| Crystal | Space group | System | Functional | Remark | Result | measured |
|---|---|---|---|---|---|---|
| Mg2Zn3SSe4 | No. 160 | - | PET-MAD-S 1.6 (machine-learned potential) | without LO-TO splitting | highest optical phonon frequency at Γ 340 cm^-1 | - |
| Ta3V3N10 | No. 38 | under biaxial strain of +1% in the (001) plane, other dimensions fixed | r2SCAN | - | hole eff. mass (directional harmonic avg.) 0.496 m_0; strain energy 3.070 meV/atom; mean biaxial stress (tension positive) 4.551 GPa | - |
| Zr2AuNiCu2In2 | No. 115 | - | BLYP | - | N(E) within ~0.2 eV of E_F 0.241 states/eV per atom | - |
| Hg2Zn3S2Te3 | No. 160 | uniaxially strained by +3% along [1-100] | Stillinger-Weber (force field) | - | strain energy 4.445 meV/atom; tension-positive uniaxial stress 1.756 GPa | - |
| Pd2AsTe | No. 187 | - | PBEsol | - | ΔE_f -0.32 eV atom⁻¹ | - |
| TaCo4Al5 | No. 123 | - | r2SCAN+rVV10 | - | ΔE_f -0.48 eV atom⁻¹ | - |
| MoCo2Pt | No. 139 | - | PBEsol | - | mean atomic volume 12.6 Å³ per atom | - |
| C16H11IO | No. 1 | - | r2SCAN+rVV10 | - | mean atomic volume 10.8 Å³ per atom | - |
| GaAlPSb | No. 26 | - | WC | doubtful: the gap is so narrow that the bands may be inverted | hole eff. mass (directional harmonic avg.) 0.181 m_0 | - |
| Cs2TlI3 | No. 71 | - | HSE06 | - | theoretical E_g^dir 4.234 eV | - |
| WTi3Se8 | P-6m2 | - | HSE06+D3(BJ) | - | N(E) within ~0.4 eV of E_F 0.178 states/eV per atom | - |
| LuZn2Ga | Cmcm | - | PET-OMat-S (machine-learned potential) | - | lowest zone-centre optic mode frequency (negative when imaginary) 43.91 cm^-1 | - |
| Hf2Co2Pt | No. 127 | - | PBEsol+DMFT | - | largest long-lived d-shell local moment in the paramagnetic state 0.279 μB; maximum equal-time d-shell moment 1.421 μB; ratio of the quasiparticle effective mass to the band mass 1.348 | - |
| ZrTa3C4 | No. 12 | - | vdW-DF-cx | - | N(E) within ~0.2 eV of E_F 0.299 states/eV per atom | - |
| MoO3 | No. 63 | uniaxially strained by +1% along [100] | HSE06 | - | theoretical E_g^dir 1.880 eV | MoO3 (orthorhombic alpha-MoO3, Pnma): smallest direct gap = 3.2 eV (nanostructure, diffuse reflectance spectroscopy) |
| Mg3CuTi4N8 | No. 1 | lattice fixed to that of Mg3CdTi4N8 | BLYP | - | N(E) within ~0.4 eV of E_F 0.324 states/eV per atom | - |
| CoAg2Cu2 | I4/mmm | +1% biaxial strain in the (001) plane | mTASK | - | theoretical energy band gap 0.00 eV | - |
| Cu4CdHgSn2Se4Te4 | No. 38 | - | HSE06 | - | theoretical E_g^dir 0.298 eV | - |
| As2SO2 | No. 5 | (001) plane strained biaxially by +4.5% | rev-vdW-DF2 | - | mean atomic volume 20.5 Å³ per atom | - |
| HgGaBr4 | P-1 | - | rev-vdW-DF2 | - | average electron effective mass 0.99 m_0 | - |
| BaCu2GaS4 | No. 121 | - | SevenNet-0 (machine-learned potential) | - | compression modulus 52 GPa | - |
| ZrS | No. 129 | uniaxially strained by +2% along [100] | MACE-MPA-0 (machine-learned potential) | - | mean atomic volume 18.2 Å³ per atom | unstrained ZrS (P4/nmm): volume = 19.88 Å³/atom (diffraction) |
| R-Nb2O5 | - | (100) plane strained biaxially by +1.5% | PBEsol | - | theoretical E_g^dir 2.943 eV | unstrained Nb2O5 (orthorhombic T-phase, Pbam): band gap = 3.42 eV (powder, UV-vis spectroscopy) |
| Hf5ZrC2P2 | Amm2 | -1.5% biaxial strain in the (100) plane | r2SCAN-L | - | N(E) within ~0.2 eV of E_F 0.328 states/eV per atom | - |
| Ag2BiSbSe4 | Cmme | - | LDA | doubtful: it includes the strain energy of another functional's geometry | ΔE_f -0.17 eV atom⁻¹ | - |
| Mg2CdBr6 | C2/m | - | r2SCAN+rVV10 | - | theoretical energy band gap 4.00 eV | - |
| Pt2TaTe6 | No. 12 | - | vdW-DF3-opt1 | - | theoretical energy band gap 0.00 eV | - |
| Rh2O3(II)-type Ga2O3 | - | - | PBEsol | doubtful | hole eff. mass (directional harmonic avg.) 2.042 m_0 | - |
| IrCo2Ni2Al5 | No. 160 | - | r2SCAN | - | magnetization M 0.25 μB/atom | - |
| Ba2AgIn4Al3 | No. 115 | - | HSE06 | - | mean atomic volume 26.7 Å³ per atom | - |
| Ga3Al2P4Sb | No. 44 | under biaxial strain of +4.5% in the (001) plane, other dimensions fixed | r2SCAN | - | theoretical energy band gap 0.96 eV | - |
| RnF3 | No. 14 | lattice fixed to that of XeF3 | HSE06+D3(BJ) | - | theoretical energy band gap 4.23 eV | - |